Simulation summary

At the DFT-HSE06 level, a (10-11) slab of Pd₂AuSn₄ (R-3m) (d_slab = 7.5 Å) (remark: doubtful) shows a work function of 4.30 eV. According to DFT-PBEsol, a (101) slab of YHfNi (P4/nmm) (d_slab = 14.6 Å) has a work function of 2.88 eV. According to GAM, a film, in (010) orientation, of ZrTaC₂ (≈9-Å-thick layer) has a work function of 3.37 eV. According to vdW-DF-C09, a (101) slab of Nb₄CoAs (P4/mcc) (d_slab = 5.9 Å) has a work function of 3.73 eV. According to vdW-DF-cx, a (0001) slab of Mg₄Zn₃ (P6₃/m) (d_slab = 11.5 Å) has a work function of 3.94 eV. At the DFT-HSE06 level, a film, in (10-10) orientation, of RuB (ruthenium monoboride) (roughly 12 Å in thickness, outermost B sites occupied by C) shows a work function of 5.11 eV. At the DFT-HSE06 level, a (110) slab of NbNi₂Al (P4/mmm) (d_slab = 17.6 Å) shows a work function of 4.36 eV. At the optPBE-vdW level, the (100) surface of HfRh2Al5 (I4/mmm) (10.1 Å film) shows a work function of 4.68 eV. At the DFT-r2SCAN level, the (110) surface of RhPdZnAl (P4mm) (8.5 Å film) shows a work function of 4.83 eV. According to DFT-HSE06, a (010) slab of CaYO₄ (Cm) (d_slab = 5.6 Å) has a work function of 5.17 eV. According to DFT-r2SCAN, Si substituting for P in a sheet of GeP (1 in 24) (remark: doubtful: a missing or small moment may come from starting with too little spin, or none) has a work function of 5.52 eV. According to DFT-r2SCAN, the V_{Cl}[0] defect in a sheet of AgBrCl (supercell size: 36 atoms) (remark: doubtful) has a work function of 6.55 eV. At the HSE12s level, the (11-20) surface of Hf2InC (R3m) (9.8 Å film) shows a work function of 3.38 eV. According to DFT-PBEsol, a film, in (110) orientation, of La₃RhAu (thickness t ≈ 12 Å (ordered-cell indices), Lu substitution at the outermost La sites) has a work function of 3.15 eV. According to DFT-PBEsol, a (110) slab of ZnSe (zinc monoselenide) (P4₂/mnm) (d_slab = 12.1 Å) (remark: doubtful: the cell's symmetry or starting geometry may have kept it from a lower structure) has a work function of 4.84 eV. When ZnSe (F-43m) is measured, the work function is 4.84 eV. At the DFT-HSE06 level, a (110) slab of V₅Ir₄Pt (P4/mmm) (d_slab = 7.7 Å) shows a work function of 4.86 eV. At the HISS level, a (001) slab of SrPtIn (P2₁3) (d_slab = 3.5 Å) shows a work function of 3.65 eV. According to DFT-PBEsol, a (001) slab of rock-salt indium(II) selenide (Fm-3m) (d_slab = 8.7 Å) (remark: doubtful) has a work function of 4.34 eV. When InSe (R3m) is measured, the work function is 4.5 eV ((001) face, XPS secondary-electron cutoff). At the DFT-HSE06 level, a (010) film of Zr2PtGe (about 8 Å thick (on the ordered crystal's own axes)) shows a work function of 3.82 eV. At the HSEsol level, a film, in (110) orientation, of AuCu₂Zn (thickness ≈ 9 Å, indexed as {101} in the underlying tetragonal cell) shows a work function of 4.92 eV. According to HISS, a (001) slab of FeCo₂ (C2/m) (d_slab = 11.9 Å) has a work function of 3.67 eV. According to DFT-HSE06, the (001) surface of Pt8In (I4/mmm) (3.9 Å film) has a work function of 5.52 eV. According to r²SCAN+SOC, a (100) slab of PdZn₃ (I4/mmm) (d_slab = 3.7 Å) has a work function of 4.31 eV. According to SG4, a (010) film of NiCu2Al2 (about 7 Å thick ({001} on the underlying tetragonal axes), with In for the outermost Al) has a work function of 4.31 eV. According to DFT-PBEsol, a (010) slab of Mg₄La₂PtCu (Amm2) (d_slab = 6.5 Å) has a work function of 3.23 eV. At the DFT-HSE06 level, a (110) slab of Sc₄AsSe₄ (I4/m) (d_slab = 12.0 Å) shows a work function of 3.57 eV. At the DFT-PBEsol level, a (001) slab of tetragonal caesium superoxide (I4/mmm) (d_slab = 17.9 Å) shows a work function of 4.12 eV. According to DFT-r2SCAN, a (10-10) slab of NbNi₂ (P6₃/mmc) (d_slab = 12.3 Å) has a work function of 4.25 eV. At the TM level, a (001) slab of ZrTiAg (P4/nmm) (d_slab = 9.3 Å) shows a work function of 4.26 eV. According to vdW-DF2, the (100) surface of V7Ru (I4/mmm) (8.4 Å film) has a work function of 4.87 eV. At the DFT-HSE06 level, a film, in (0001) orientation, of Ca₄Pt₂Pd (thickness t ≈ 8 Å (ordered-cell indices), Mg substitution at the outermost Ca sites) shows a work function of 3.45 eV. According to DFT (LDA), the Zn_{Co} defect in a sheet of CoAlCl₆ (1 out of 4) (remark: doubtful) has a work function of 7.09 eV.